DFT results

According to PBE+U, CsLi3Fe4F12 (space group Pm) has a maximum site-projected spin moment of 3.780 μB. At the rigid-ion Morse (force field) level, orthorhombic BaSrTi2O6 (BST 50/50) (space group Amm2) (under 6 GPa pressure) shows a V/N of 12.0 Å³/atom. At the GGA-PBEsol level, orthorhombic In4Ga4As7Sb (space group Amm2) shows a V/N of 26.1 Å³/atom. At the rigid-ion Morse (force field) level, monoclinic Mg5ZnO6 (space group C2/m) (biaxially strained by -2.4% in the (001) plane) shows a V/N of 9.2 Å³/atom. At the MACE-MPA-0 (machine-learned potential) level, tetragonal K3Mo2OBr10 (space group I4/mmm) (remark: without LO-TO splitting) shows a highest phonon wavenumber at q = 0 (without LO–TO splitting) of 241 cm⁻¹. At the GGA-PBEsol level, trigonal Sr3O2Se (space group P-3m1) shows a harmonic mean of the directional hole effective masses of 0.583 m₀, a VRH shear modulus G of 42.37 GPa, a VRH Young's modulus of 105.8 GPa, an elastic stiffness constant C11 of 119.3 GPa and an elastic stiffness constant C12 of 47.01 GPa. At the PBE+U level, tetragonal lead(II) titanate (biaxially strained by -1.6% in the (110) plane) shows a V/N of 13.6 Å³/atom. Experimentally, unstrained PbTiO3 (P4mm) has a volume of 12.66 Å³/atom (90 K, diffraction). At the EAM (force field) level, 4H-copper (space group P63/mmc) shows a lowest ω_opt(Γ) (< 0 if imaginary) of 67.25 cm⁻¹. According to GGA-PBE, monoclinic In3AsSb2 (space group Cm) (ordered, space group Cm) has a V/N of 34.1 Å³/atom. At the PET-MAD-S 1.6+D3(BJ) (machine-learned potential) level, W2SSe3 (space group P-6m2) shows a V/N of 20.0 Å³/atom. According to GGA-PBE, HfZr2NbO8 (space group P-4m2) (remark: doubtful: it includes the strain energy of another functional's geometry) has a formation energy from the elements of -3.13 eV per atom. According to GGA-PBE, KNi2PBr (space group I4mm) (at 2 GPa) has an average DOS within approximately ±0.2 eV of the Fermi level of 0.691 states/eV per atom.